Simulation summary

crystal & symmetry & case & functional & remark & V/N [A^3/atom] & experiment \\
\hline
CaRbBr2I & Pmma & -1.2% strain applied along the [001] axis & PBE & - & 40.8 & - \\
AlAuSe2 & P6_3/mmc & - & SevenNet-0 (machine-learned potential) & - & 24.0 & - \\
TiBaSb2 & I4/mmm & - & SevenNet-l3i5 (machine-learned potential) & - & 31.3 & - \\
LaTaO4 & P2/c & - & SevenNet-0 (machine-learned potential) & - & 14.1 & LaTaO4 (Cmc21): volume = 13.63 Å³/atom (diffraction) \\
Al7Te10 & R32 & - & PBEsol & - & 31.5 & - \\
InTlSeTe & Ima2 & (010) in-plane biaxial strain of +2% & PET-OMAD-S (machine-learned potential) & - & 30.2 & - \\
HfAl2SrO6 & I-42m & - & r2SCAN & - & 10.1 & - \\
BaSrTiPbO6 & Pmm2 & +1.6% biaxial strain in the (001) plane & PET-OMat-S (machine-learned potential) & - & 15.0 & - \\
ZnSn3O4 & Pmm2 & ordered Pmm2 structure with 35% unlike-atom pairs & LDA & - & 16.7 & - \\
ScInCu2O4 & P-3m1 & - & LDA & - & 12.8 & - \\
CaMg4Fe & Pmma & - & PBE & - & 23.5 & - \\
Ga2Sc3N5 & C2/m & (100) in-plane biaxial strain of -2.25% & PET-OMAD-S+D3(BJ) (machine-learned potential) & - & 10.0 & - \\
Sr2CrReO6 & Fm-3m & -1% biaxial strain in the (001) plane & PBE & doubtful & 12.0 & - \\
Sr3FeN3 & P63/m & - & PBEsol & not the ground state & 18.4 & - \\
VSrKO4 & Pnma & (100) in-plane biaxial strain of +1.5% & PBE & - & 16.4 & unstrained VSrKO4 (Pnma): volume = 15.30 Å³/atom (diffraction) \\
ZrS2 & P4_2/nmc & - & r2SCAN & - & 20.8 & - \\
Nb3HfO8 & C2/m & - & PBEsol & - & 12.0 & - \\
Co4N & Pm-3m & - & PET-OMat-S (machine-learned potential) & - & 10.3 & - \\
Na6CS & Pmmm & 1.5 GPa & PBEsol & - & 24.6 & - \\
Zn2Ni2SbAs & P4mm & - & PBEsol & - & 14.6 & - \\
Ni6GaSi2 & P-62m & - & PET-OMat-S (machine-learned potential) & - & 11.3 & - \\
GeBi2Te4 & I-4m2 & - & PET-OMAD-S (machine-learned potential) & - & 32.3 & GeBi2Te4 (R-3m): volume = 29.61 Å³/atom (diffraction) \\
Hg4S2TeSe & P-4m2 & - & PET-OMat-S (machine-learned potential) & - & 30.3 & - \\
In2AlP2Sb & Imm2 & -2% biaxial strain in the (001) plane & MACE-MPA-0 (machine-learned potential) & - & 26.9 & - \\
HfSiCSn & P3m1 & - & r2SCAN & - & 18.9 & - \\
NaBiTi2O6 & P4/mmm & - & PBEsol & - & 11.5 & - \\
tetragonal TiPbO3 & - & - & PBE & doubtful: it relaxed to a cell whose proportions differ from the given one's by over 8% & 14.1 & volume = 12.63 Å³/atom (diffraction) \\
Mo3NbS7Se & P3m1 & - & GFN1-xTB (tight binding) & doubtful: it relaxed to a cell whose proportions differ from the given one's by over 8% & 17.6 & - \\
ReVSTe3 & P3m1 & 4 GPa & r²SCAN+D3(BJ) & - & 20.8 & - \\
WHfSTe3 & P3m1 & - & rev-vdW-DF2 & - & 25.6 & - \\
Sn3CuAu2 & P-3m1 & - & MACE-MPA-0 (machine-learned potential) & - & 22.3 & - \\
ZnMgO2 & Cm & -0.75% strain applied along the [100] axis & PBE & - & 12.2 & - \\